{"compound": "TiWNiCu", "space_group": "P4mm", "method": "DFT (PBEsol)", "E_form [eV/atom]": 0.01}
{"compound": "Ti3SiO8", "space_group": "C2/m, monoclinic", "system": "(001) in-plane biaxial strain of -1%", "method": "DFT (r2SCAN)", "theoretical energy band gap [eV]": 2.01}
{"compound": "tantalum niobium oxide Ta3NbO10", "space_group": "Pmm2, orthorhombic", "system": "(001) in-plane biaxial strain of +1.5%", "method": "PET-MAD-S 1.6 (machine-learned potential)", "strain energy [meV/atom]": 6.284, "mean biaxial stress (tension positive) [GPa]": 5.357}
{"compound": "tungsten molybdenum telluride WMoTe4", "system": "2D slab", "method": "BLYP", "IP [eV]": 4.52}
{"compound": "α-cristobalite silicon(IV) oxide", "method": "DFT (PBEsol)", "cell volume per atom [Å3/atom]": 14.8, "experiment": "volume 14.35 Å³/atom (diffraction)"}
{"compound": "tantalum(III) nitride", "space_group": "I41md, tetragonal", "system": "(001) in-plane biaxial strain of -1%", "method": "SevenNet-0+D3(BJ) (machine-learned potential)", "cell volume per atom [Å3/atom]": 10.6, "experiment": "unstrained TaN (P6/mmm): volume 11.28 Å³/atom (diffraction)"}
{"compound": "InGa2N2Sb", "space_group": "Imm2, orthorhombic", "system": "(001) in-plane biaxial strain of +1%", "method": "DFT (PBEsol)", "distance from gallium to the furthest atom in its first coordination sphere [Å]": 1.930, "out-of-plane strain normal to (001) [%]": -0.798}
{"compound": "CaPbTi2O6", "space_group": "Pmm2", "system": "-1.5% uniaxial strain along [010]", "method": "DFT (PBEsol)", "cell volume per atom [Å3/atom]": 12.7}
{"compound": "rubidium lutetium selenide RbLuSe2", "space_group": "R-3m, rhombohedral", "system": "applied [11-20]–[1-100] shear of +4.5%", "method": "SevenNet-0 (machine-learned potential)", "strain energy [meV/atom]": 4.245, "shear stress component [GPa]": 1.020}
{"compound": "lead strontium zirconium oxide PbSrZr2O6", "space_group": "Cm, monoclinic", "method": "DFT (PBE)", "me* [m_0]": 0.65}
{"compound": "Y3Cu2", "space_group": "P63/m", "system": "+2% biaxial strain in the (11-20) plane", "method": "PET-OMat-S (machine-learned potential)", "strain energy [meV/atom]": 3.741, "mean biaxial stress (tension positive) [GPa]": 1.226}
{"compound": "hafnium zirconium niobium nitride HfZr2NbN4", "space_group": "Cmmm, orthorhombic", "method": "PET-OMAD-S (machine-learned potential)", "E_form [eV/atom]": -1.77}